PBEsol gives tetragonal BaCu₂Se₂ (No. 141) a volume of 27 Å³/atom. In the lab, BaCu2Se2 (Pnma) shows a volume of 21.78 Å³/atom (diffraction).
r²SCAN predicts that hexagonal La₂AgCuSi₂ (No. 187) has a volume of 23 Å³/atom.